DFT results

Compound; Space group; Functional; Result; expt.
Bi2OS2; #129; GW (G₀W₀@r2SCAN); "theoretical min. direct gap 1.37 eV; QP renormalization factor Z_VBM 0.76; quasiparticle weight at the conduction band minimum 0.78; theoretical fundamental gap including spin–orbit effects 0.77 eV; theoretical minimum direct band gap with spin-orbit coupling 0.77 eV"; optical gap 0.99 eV (from a Tauc plot that assumes a direct transition, at an unstated temperature, by diffuse reflectance, on a powder), band gap 0.99 eV (tetragonal layered, CeOBiS2 type, powder, diffuse reflectance)
Pt7CuBi2Sb2; #139; r2SCAN; "spectral width of the indefinite-permittivity range 0.00 eV; interband ε2 averaged over 800–2500 nm 53"; -